{"compound": "Hg1 Pb1 Se2", "space_group": "No. 160", "method": "revPBE+D3(BJ)", "calculated smallest direct gap [eV]": 0.752}
{"compound": "As2 Te3", "system": "nanosheet", "method": "PET-OMAD-S (machine-learned potential)", "mean in-plane Young's modulus of the sheet [N/m]": 27.24}
{"compound": "In2SbCl", "space_group": "Pmn21", "system": "+1% uniaxial strain along [010]", "method": "PET-OMat-S (machine-learned potential)", "remark": "without LO-TO splitting", "top optical phonon [cm-1]": 200}
{"compound": "Pb2ZrTiO6", "space_group": "P4mm", "method": "DFT (PBE)", "remark": "without LO-TO splitting", "top optical phonon [cm-1]": 794}
{"compound": "S2 W1", "system": "nanosheet, uniaxial strain of +1.5% in the sheet plane, transverse to the shortest primitive vector, no Poisson relaxation", "method": "GFN1-xTB (tight binding)", "energy relative to the unstrained cell [meV/atom]": 3.246, "uniaxial stress, positive in tension [N/m]": 2.113}
{"compound": "Be3 Cd3 S5 Te1", "space_group": "No. 156", "method": "PET-OMat-S (machine-learned potential)", "elastic constant C44 [GPa]": 14.66, "Poisson's ratio (Hill average)": 0.358, "longitudinal speed of sound in a polycrystal [km/s]": 4.370, "transverse speed of sound in a polycrystal [km/s]": 2.052, "elastic Debye temperature [K]": 248.2}
{"compound": "Ge2 Pb3 Si1", "space_group": "No. 156", "method": "DFT-LDA", "density of states within about 0.2 eV of the Fermi level [states/eV per atom]": 0.089, "shear modulus (Hill average) [GPa]": 28.53, "Young's modulus (Hill average) [GPa]": 71.74, "elastic constant C11 [GPa]": 92.37, "elastic constant C12 [GPa]": 31.24, "elastic constant C13 [GPa]": 24.94}
{"compound": "C1 Pb1 Se1 Ti1", "space_group": "No. 160", "system": "(0001) plane strained biaxially by -0.75%", "method": "rev-vdW-DF2", "lattice constant a [Å]": 3.770, "lattice constant c [Å]": 23.75, "density [g/cm³]": 5.899, "mean distance to the nearest neighbour [Å]": 2.159, "shortest distance from Ti to its first shell of neighbours [Å]": 1.851, "longest distance from Ti to its first shell of neighbours [Å]": 1.851}
{"compound": "Al5 As8 Ga3", "space_group": "No. 156", "system": "(112̄0) plane strained biaxially by -1.2%", "method": "PET-MAD-S 1.6 (machine-learned potential)", "energy relative to the unstrained cell [meV/atom]": 3.005, "mean in-plane stress, positive in tension [GPa]": -1.765}
{"compound": "Mo2 S2 Se1 Te1", "space_group": "No. 156", "method": "r²SCAN+rVV10", "lowest optical phonon at the zone centre (negative if imaginary) [cm⁻¹]": 26.14}
{"compound": "N6 Nb3 Ta2 V1", "space_group": "No. 156", "system": "P3m1 ordering, 0% unlike pairs", "method": "PW91", "density of states within about 0.4 eV of the Fermi level [states/eV per atom]": 0.143}
{"compound": "Hf2 Ti7", "space_group": "No. 38", "method": "DFT (PBE)", "volume [Å³/atom]": 18.5}
{"compound": "cubic Ag₂O", "space_group": "No. 224", "method": "PET-OMat-S (machine-learned potential)", "remark": "without LO-TO splitting", "top optical phonon [cm-1]": 515, "expt.": "highest zone-centre phonon = 540 cm⁻¹ (powder, 300 K, far-infrared absorption)"}
{"compound": "K1 La1 O6 Sn2", "space_group": "No. 123", "system": "(001) plane strained biaxially by +0.5%", "method": "DFT (PBE)", "lattice constant a [Å]": 4.118, "lattice constant c [Å]": 8.242, "density [g/cm³]": 6.076, "mean distance to the nearest neighbour [Å]": 2.215, "shortest distance from Sn to its first shell of neighbours [Å]": 2.033, "longest distance from Sn to its first shell of neighbours [Å]": 2.088}
{"compound": "Pb1 S4 Sc2", "space_group": "No. 62", "system": "uniaxially strained by +3% along [001], zero transverse strain", "method": "DFT (PBE)", "energy relative to the unstrained cell [meV/atom]": 6.853, "uniaxial stress, positive in tension [GPa]": 3.431}
{"compound": "Mo1 S1 Se1", "space_group": "No. 8", "system": "+1.5% (100) biaxial strain, out-of-plane dimension fixed", "method": "PBE+D3(BJ)", "hole mass (harmonic mean over directions) [m_e]": 0.787, "energy relative to the unstrained cell [meV/atom]": 6.006, "mean in-plane stress, positive in tension [GPa]": 3.579}
{"compound": "cubic SrTiO₃", "system": "ε_[111] = +1%, uniaxial", "method": "rigid-ion Morse (force field)", "volume [Å³/atom]": 12.1, "expt.": "unstrained SrTiO3 (Pm-3m): volume = 11.91 Å³/atom (diffraction)"}
{"compound": "Al1 Ga1 Sb2", "space_group": "No. 156", "method": "PET-MAD-S 1.6 (machine-learned potential)", "energy of formation [eV/atom]": -0.24}
{"compound": "cubic antiperovskite Ca₃NP", "method": "DFT (PBE)", "remark": "without LO-TO splitting", "top optical phonon [cm-1]": 370}
{"compound": "Fe1 Ni1 O2", "space_group": "No. 123", "method": "DFT (PBE)", "density [g/cm³]": 6.323, "mean distance to the nearest neighbour [Å]": 2.091}
{"compound": "ScInN2", "space_group": "P4/mmm", "system": "+1% uniaxial strain along [001]", "method": "r2SCAN meta-GGA", "energy relative to the unstrained cell [meV/atom]": 0.809, "uniaxial stress, positive in tension [GPa]": 2.321}
{"compound": "Heusler MnNi2Sn", "space_group": "Fm-3m", "system": "+2% uniaxial strain along [110]", "method": "MACE-MPA-0 (machine-learned potential)", "volume [Å³/atom]": 14.0, "expt.": "unstrained MnNi2Sn (Fm-3m): volume = 13.91 Å³/atom (diffraction)"}
{"compound": "O2 Sn1", "space_group": "No. 154", "method": "r2SCAN meta-GGA", "energy of formation [eV/atom]": -1.45, "expt.": "O2 Sn1 (tetragonal, P42/mnm): formation enthalpy = -581 kJ/mol (293 K)"}
{"compound": "In1 N1", "method": "PET-OMat-S (machine-learned potential)", "lowest optical phonon at the zone centre (negative if imaginary) [cm⁻¹]": 87.73}
{"compound": "Sb2 Te3", "system": "nanosheet", "method": "LAK", "electron affinity [eV]": 3.98}
{"compound": "C2 N1 Zr3", "space_group": "No. 162", "method": "DFT (PBEsol)", "density [g/cm³]": 6.947, "mean distance to the nearest neighbour [Å]": 2.309, "lattice constant a [Å]": 5.619, "lattice constant c [Å]": 5.449}
{"compound": "Hf1 O4 Zr1", "space_group": "No. 115", "system": "(001) plane strained biaxially by +2%", "method": "GW (G0W0@PBEsol)", "calculated band gap [eV]": 5.53}
{"compound": "MnFeNi2", "space_group": "Pmmm", "system": "-1% biaxial strain in the (001) plane", "method": "LDA (VWN)", "calculated band gap [eV]": 0.00}
{"compound": "SbSc2BN4", "space_group": "Cm", "system": "at 5 GPa", "method": "DFT (PBE)", "volume [Å³/atom]": 11.9}
{"compound": "F6 Pd1 Rb2", "space_group": "No. 225", "method": "DFT (PBEsol)", "lowest optical phonon at the zone centre (negative if imaginary) [cm⁻¹]": 56.44}
{"compound": "LiNa2CuSe2", "space_group": "P-6m2", "method": "DFT-LDA", "remark": "doubtful: it includes the strain energy of another functional's geometry", "energy of formation [eV/atom]": -0.87}
{"compound": "Ga1 In1 O3", "space_group": "No. 146", "method": "DFT (PBEsol)", "calculated smallest direct gap [eV]": 1.747, "expt.": "Ga1 In1 O3 (β-Ga2O3 type, C2/m): band gap = 3.3 eV (approximate)"}